Computed values

Compound, Symmetry, Method, Atomic volume [Å³ per atom], experimental value
yttrium cobalt ruthenium boride (Y2Co3Ru3B4), P2/m, DFT (r2SCAN), 12.0, -
CdSeS, P2_13, DFT (r2SCAN), 23.0, -
Gd3CON, P3m1, DFT (r2SCAN), 15.8, -
Ag3SbS3 (silver thioantimonite), P6_3, r2SCAN+rVV10, 23.5, Ag3SbS3 (R3c): volume = 21.91 Å³/atom (diffraction)
TbBi2O4Br, P4/mmm, r2SCAN+rVV10, 17.2, volume = 17.27 Å³/atom (diffraction)
BaPd5Pb3, Cmcm, DFT (r2SCAN), 23.0, -
cesium tungsten chloride (CsWCl4), Cmcm, r2SCAN+U, 32.4, -
YAu5, F-43m, DFT (r2SCAN), 19.4, -
CrNbS2Cl4, Fdd2, DFT (PBE), 24.6, -
LaY2C4S, Immm, DFT (r2SCAN), 16.9, -
MoTe4Br, P-1, rev-vdW-DF2, 30.2, -
ordered K1.5Na0.5O, P4_2/mcm, DFT (r2SCAN), 19.6, -
erbium nickel aluminum silicide (Er3Ni3AlSi2), Amm2, DFT (r2SCAN), 16.9, -
nickel rhodium titanium oxide (Ni2RhTiO6), R3, r2SCAN+U, 10.1, -
strontium osmium oxide (Sr2Os2O7), Imm2, DFT (r2SCAN), 13.1, -
potassium tantalum oxide (K4Ta6O17), Amm2, DFT (r2SCAN), 13.1, -